DFT results

When BaPbTi2O6 (P4/mmm) is calculated with GGA-PBE, the calculated Eg is 1.92 eV. We ran HSE06@PBE on barium lead hafnium oxide (BaPbHf2O6) (P4/mmm) and found that its calculated Eg is 4.89 eV. When orthorhombic MgGeN2 (Pna21) (-2.25% biaxial strain in the (001) plane) is calculated with PBEsol+D3, the harmonic average of the effective mass of holes over crystal directions is 0.613 m₀, the energy relative to the unstrained structure is 12.58 meV per atom and the mean in-plane stress (negative in compression) is -7.831 GPa. When strontium calcium tin oxide (SrCaSn2O6) (Fm-3m) (under an applied pressure of 5 GPa) is calculated with GGA-PBE, the calculated Eg is 1.96 eV. When tin (Sn) (P63/mmc) is calculated with GGA-PBEsol, the mean density of states in a window of roughly ±0.2 eV centred on EF is 0.046 states/eV per atom. We ran GGA-PBE on cesium rubidium tin chloride (CsRbSnCl6) (F-43m) and found that its volumetric mass density is 3.078 g/cc, its average nearest-neighbor distance is 2.758 Å, its a is 10.59 Å and its ⟨d⟩ from the Sn site to its 6 NNs is 2.475 Å. We ran CHGNet 0.3.0 (machine-learned potential) on CdCuCo4O8 (F-43m) and found that its softest optical mode frequency at q = 0 (negative if unstable) is 85.33 cm⁻¹. When ordered GeS0.5Se0.5 (P21/m) is calculated with LDA, the harmonic average of the effective mass of holes over crystal directions is 0.353 m₀. When rubidium sodium bismuth fluoride (RbNaBi2F8) (P2/m) is calculated with WC, the heat of formation is -2.73 eV per atom. When ordered In0.2Ga0.8As (I-4m2) ((110) biaxial strain, ε = -2%) is calculated with SevenNet-l3i5 (machine-learned potential), the energy relative to the unstrained structure is 5.367 meV per atom and the mean in-plane stress (negative in compression) is -1.737 GPa. We ran optB88-vdW on CuAu-I-type GaSb0.5As0.5 ((100) biaxial strain, ε = -1.6%) and found that its energy relative to the unstrained structure is 4.845 meV per atom and its mean in-plane stress (negative in compression) is -1.831 GPa. We ran HSE06@PBE on ordered PbSe0.5Te0.5 (P3m1) and found that its calculated Eg is 1.47 eV. In experiments on PbSe0.5Te0.5 (alloy, Fm-3m), the band gap is 0.3 eV (300 K, optical gap). We ran GGA-PBE on As1 Nb1 P1 Ta1 (Imm2) ((100) biaxial strain, ε∥ = -2.4%, ε⊥ = 0) (remark: doubtful: the k-mesh, or the interpolation on it, may be too coarse) and found that its mean density of states in a window of roughly ±0.2 eV centred on EF is 0.135 states/eV per atom. When ordered Sn0.5Si0.5O2 (F-43m) (under an applied pressure of 1 GPa) is calculated with GGA-PBEsol, the average volume per atom is 22.3 A^3/atom. We ran GFN1-xTB (tight binding) on 2H-silicon carbide (uniaxial strain ∥ [11-20]: -1.5%) and found that its average volume per atom is 11.2 A^3/atom. Measurements on unstrained SiC (P63mc) find a volume of 10.34 Å³/atom (diffraction). We ran PBE+D3(BJ) on Se2 Te4 Ti3 (P3m1) (uniaxial strain ∥ [11-20]: +3%) and found that its average volume per atom is 24.0 A^3/atom. When cubic AlLaO3 (Pm-3m) is calculated with r²SCAN, the average volume per atom is 10.9 A^3/atom. Measurements on AlLaO3 (Pm-3m) find a volume of 11.08 Å³/atom (diffraction). We ran LDA on InB2N3 (Fmm2) (remark: doubtful) and found that its harmonic average of the effective mass of holes over crystal directions is 1.028 m₀. When C1 Mo1 N1 Nb1 (R3m) ((0001) biaxial strain, ε∥ = -3%, ε⊥ = 0) is calculated with GGA-PBE, the mean density of states in a window of roughly ±0.2 eV centred on EF is 0.387 states/eV per atom, the mean Fermi speed is 5.496 10⁵ m/s, the energy relative to the unstrained structure is 46.96 meV per atom and the mean in-plane stress (negative in compression) is -23.74 GPa. When nickel monosilicide (NiSi) (Pmmn) (uniaxial strain ∥ [010]: +1.2%) is calculated with GGA-PBE, the mean density of states in a window of roughly ±0.2 eV centred on EF is 0.290 states/eV per atom, the mean Fermi speed is 5.773 10⁵ m/s, the energy relative to the unstrained structure is 0.272 meV per atom and the axial stress under uniaxial loading (tensile positive) is 0.640 GPa. We ran LAK on As1 Bi2 Ga3 (Imm2) (same cell size and shape as Ga3AsSb2) (remark: doubtful) and found that its mean density of states in a window of roughly ±0.2 eV centred on EF is 0.008 states/eV per atom. We ran HSE on yttrium scandium nitride (YSc2N3) (P-3m1) (remark: doubtful: the step to a band edge, which was taken from another method's bands, may not hold here) and found that its calculated minimum vertical band gap is 1.788 eV. When a two-dimensional structure of Hf1 Se2 Te2 Zr1 (+1.6% equibiaxial in-plane strain) is calculated with GGA-PBE, the average nearest-neighbor distance is 2.763 Å, the out-of-plane distance between the outermost atoms is 3.336 Å, the shortest Te–neighbor distance in the first coordination shell is 2.917 Å and the d_max from Te to its first coordination shell is 2.940 Å. We ran GGA-PBEsol on L10 iron platinum ((001) biaxial strain, ε = +0.5%) and found that its mean density of states in a window of roughly ±0.2 eV centred on EF is 0.657 states/eV per atom, its mean Fermi speed is 5.074 10⁵ m/s, its electron spin polarization in an energy window around EF is -36.58 %, its maximum site-projected spin moment is 2.869 Bohr magnetons, its energy relative to the unstrained structure is 0.635 meV per atom and its mean in-plane stress (negative in compression) is 1.670 GPa. As measured, FePt (P4/mmm) has an ordered moment of 2.8 μB (for Fe, by neutron diffraction, on a bulk sample). We ran PET-OMAD-S (machine-learned potential) on As4 Mg2 Si1 Sn1 (I-4) ((110) biaxial strain, ε = -1%) and found that its energy relative to the unstrained structure is 1.370 meV per atom and its mean in-plane stress (negative in compression) is -0.878 GPa. We ran LDA on sodium tin oxide (Na4SnO3) (Cc) and found that its average volume per atom is 15.8 A^3/atom. We ran GGA-PBEsol on monoclinic lithium metaborate (under an applied pressure of 4 GPa) and found that its ε(0) is 5.8. When zircon-type scandium phosphate (I41/amd) is calculated with PBE0+D3(BJ)-ATM, the calculated Eg is 7.36 eV. Experiment gives ScPO4 (I41/amd) a band gap of 7.2 eV. We ran GGA-PBEsol on BaFe2TiO6 (R3) and found that its heat of formation is -2.16 eV per atom. When N8 Si5 Zr1 (Pm) is calculated with GFN1-xTB (tight binding), the bulk modulus K is 153 GPa. We ran GGA-PBE on Cd6 S1 Se5 (Cm) and found that its average volume per atom is 29.2 A^3/atom. We ran GGA-PBEsol on intermetallic Li2NaPb (Fm-3m) and found that its softest optical mode frequency at q = 0 (negative if unstable) is 132.8 cm⁻¹.